According to r2SCAN+rVV10, HfSnO3 (space group R-3, rhombohedral) has a bulk modulus B0 of 41 GPa. At the r2SCAN level, 6H-perovskite Ba3TiIr2O9 shows a bulk modulus B0 of 151 GPa. At the r2SCAN level, Pt2AuZn4 (space group Cmmm, orthorhombic) shows a bulk modulus B0 of 145 GPa. At the r2SCAN level, Y3CuAl5 (space group P-62m) shows a bulk modulus B0 of 83 GPa. At the r2SCAN level, LaNi2In2 (space group C2/m, monoclinic) shows a bulk modulus B0 of 84 GPa. According to r2SCAN, CdZn4Se5 (space group P3m1, trigonal) has a bulk modulus B0 of 61 GPa. At the r2SCAN level, filled beta-Mn-type Mo3Ni2N shows a bulk modulus B0 of 295 GPa. Experimentally, Mo3Ni2N (P4132) has a bulk modulus of 330 GPa (powder, X-ray diffraction in a diamond anvil cell). According to r2SCAN, BaZn2Sn2O7 (space group I4/mmm, tetragonal) has a bulk modulus B0 of 163 GPa. According to r2SCAN, Ta2CrPt9 (space group P4/mmm) has a bulk modulus B0 of 255 GPa. At the r2SCAN level, Ca3La3Pt4 (space group Amm2, orthorhombic) shows a bulk modulus B0 of 65 GPa. At the r2SCAN level, ScGa2AlO6 (space group C2/c, monoclinic) shows a bulk modulus B0 of 184 GPa. According to r2SCAN+U, Nd3FeO6 (space group Cmc21, orthorhombic) has a bulk modulus B0 of 136 GPa. At the r2SCAN level, PrTl3 (space group Pm-3m) shows a bulk modulus B0 of 52 GPa. According to r2SCAN+rVV10, Ti2SbSe2 (space group R-3m, rhombohedral) has a bulk modulus B0 of 42 GPa. According to r2SCAN, MnGa (space group I41/amd, tetragonal) has a bulk modulus B0 of 110 GPa. At the r2SCAN level, LaScSn6 (space group P4/mmm) shows a bulk modulus B0 of 61 GPa. According to r2SCAN, Ba2GeO4 (space group P21/m) has a bulk modulus B0 of 51 GPa. At the r2SCAN level, PtAuZn2 (space group Pmmm, orthorhombic) shows a bulk modulus B0 of 164 GPa. According to r2SCAN, SrZnSbF (space group P4/nmm, tetragonal) has a bulk modulus B0 of 51 GPa. At the r2SCAN level, Sc2NiAl4Si2 (space group I4/mmm, tetragonal) shows a bulk modulus B0 of 109 GPa. At the r2SCAN level, beta-MoB (space group Cmcm) shows a bulk modulus B0 of 324 GPa. In the lab, MoB (I41/amd) shows a bulk modulus of 311 GPa (powder, angle-dispersive X-ray diffraction in a diamond anvil cell). According to r2SCAN, Ni4CuSi (space group C2/m, monoclinic) has a bulk modulus B0 of 212 GPa. According to r2SCAN, Ti4PTe5 (space group C2/m) has a bulk modulus B0 of 54 GPa. According to r2SCAN, Mn3S4 (space group P-1) has a bulk modulus B0 of 57 GPa. At the r2SCAN level, La2WO6 (space group C2/c, monoclinic) shows a bulk modulus B0 of 107 GPa. At the r2SCAN level, Sr4AuZn3 (space group Pmm2, orthorhombic) shows a bulk modulus B0 of 29 GPa. At the r2SCAN level, CaMgGa4 (space group P-6m2, hexagonal) shows a bulk modulus B0 of 58 GPa. At the r2SCAN+U level, double perovskite La2CoPtO6 shows a bulk modulus B0 of 168 GPa. At the r2SCAN level, Y3S2 (space group R-3m, rhombohedral) shows a bulk modulus B0 of 77 GPa. According to r2SCAN+rVV10, C8H6ClN3O2S4 (space group P-1, triclinic) has a bulk modulus B0 of 13 GPa. According to r2SCAN, Ta4ZnAlC2 (space group P-6m2, hexagonal) has a bulk modulus B0 of 200 GPa. At the r2SCAN level, LaY2ScP4 (space group P2/m) shows a bulk modulus B0 of 87 GPa.